SrCuAsF7 (P21/c) by r2SCAN meta-GGA => volume 15.5 Å³/atom
Zr2GeO6 (P-1) by r2SCAN meta-GGA => volume 10.8 Å³/atom
SrTeF6 (P21/c) by r2SCAN meta-GGA => volume 15.2 Å³/atom
NdYSc2O6 (Pmc21) by r2SCAN meta-GGA => volume 12.6 Å³/atom
GeSeS3 (R-3m) by r²SCAN+rVV10 => volume 24.5 Å³/atom
VSi(BO3)2 (R-3) by r²SCAN+U => volume 8.4 Å³/atom
PdTiO3 (R-3) by r²SCAN+U => volume 11.3 Å³/atom
MnIrBe2 (Fm-3m) by r2SCAN meta-GGA => volume 10.7 Å³/atom
niobium oxide phosphate (NbO(PO4)) (P-1) by r2SCAN meta-GGA => volume 13.1 Å³/atom; vs lab value: NbO(PO4) (P4/n): volume 11.97 Å³/atom (298 K, diffraction)
silicon diiodide (SiI2) (R-3) by r2SCAN meta-GGA => volume 45.9 Å³/atom
Hf12Re3Ir49 (I4/mmm) by r2SCAN meta-GGA => volume 15.1 Å³/atom
VWSi2 (P21) by r2SCAN meta-GGA => volume 13.8 Å³/atom